Computed values

crystal	symmetry	case	expt.	method	remark	result
orthorhombic Sc₅Ge₂Sb₂	Cmce	-	-	DFT-r2SCAN	the magnetic order is undecided	largest atomic moment 0.09 μB; magnetisation 0.04 T; size of the spin polarisation at Fermi level 27 %; lead of parallel spins over the best other order 0.0 meV per magnetic atom
monoclinic Nd₅Ir₂(111)	C2/c	-	-	DFT-r2SCAN	-	surface energy 0.9 J/m2
SrPt7(SO4)8	P-1	(211) surface	-	DFT-r2SCAN	may be polar	surface energy 0.6 J/m2
monoclinic Al₂Se₃	Cc	-	band gap = 3.1 eV, density = 3.91 g/cm³ (monoclinic)	DFT-HSE06	-	calculated least direct gap 2.93 eV; calculated band gap with spin-orbit coupling 2.89 eV; density 3.80 g/cm³; energy above competing phases 16 meV/atom
rhombohedral GaSn₂Bi	R3m	-	-	r2SCAN+rVV10	-	surface energy of the lowest termination of the easiest face 0.49 J/m²
tetragonal RbBa₂₃Sr₈O₃₂	P4/mmm	-	-	r2SCAN0	-	density 5.75 g/cm³; energy above competing phases 56 meV/atom
triclinic La₁₇TmSc₆O₃₆	P1	-	-	DFT-HSE06	-	volume 16 Å³/atom
tetragonal Mg₂CdZnS₄	I4̄2m	-	-	DFT-HSE06	-	calculated band gap 3.5 eV
monoclinic Al₂Te₃	Cc	-	-	r2SCAN+rVV10	-	shear modulus 19 GPa; Young's modulus 47 GPa
Cu2CdGeTe2S2	C2	(10-1) surface	-	DFT-r2SCAN	-	surface energy 0.4 J/m2
cubic BaBi₃(331)	Pm3̄m	-	-	DFT-r2SCAN	-	work function 3.1 eV
Ta2Pd3S8	Pbam	-	-	r2SCAN+rVV10	-	magnetic moment 0.0 μB/atom
monoclinic Ag₈Cd₁₆Ga₇AlS₃₂	Cm	-	-	r2SCANh	-	formation energy -0.8 eV/atom
Zn₂SiO₄ phase IV	-	lithium dopant on a zinc site	-	r2SCAN, against HSE06's band edges	-	defect's acceptor level, above the valence-band top 1.45 eV
Nb3SBr7	P3m1	-	-	r2SCAN+rVV10	-	volume 25 Å³/atom
monoclinic MoPd₇	C2/m	-	-	RPBE	-	adsorption energy of H by RPBE -0.38 eV; adsorption energy of CO by RPBE -1.50 eV; adsorption energy of H less that of CO by RPBE 1.12 eV
orthorhombic Ba₂DyCu₂CoO₇	Ima2	-	-	DFT-r2SCAN	-	density 6.77 g/cm³; energy above competing phases 12 meV/atom; states at Fermi level 0.23 per eV per atom
rhombohedral HgCdSeS	R3m	-	-	DFT-HSE06	-	calculated least direct gap 0.69 eV
Sc2Ge2O7	Fd-3m	-	-	DD-r2SCANH with spin-orbit coupling	-	calculated band gap 6.5 eV
tetragonal PmAlSi(110)	I4₁md	-	-	DFT-r2SCAN	-	surface energy 1.2 J/m2
C15 HfW₂	Fd3̄m	-	density = 16.8 g/cm³ (approximate)	DFT-r2SCAN	-	density 16.69 g/cm³; energy above competing phases -172 meV/atom; cohesive energy 7.64 eV/atom; states at Fermi level 0.36 per eV per atom
Cu4Te3Se	Pmm2	-	-	DFT-r2SCAN	-	shear modulus 11 GPa; Young's modulus 30 GPa
Ag3MgF6	P21/c	-	-	DFT-r2SCAN	-	bulk modulus 73 GPa
KEuAsSe3	P21/c	(111) surface	-	r2SCAN+rVV10	-	surface energy 0.4 J/m2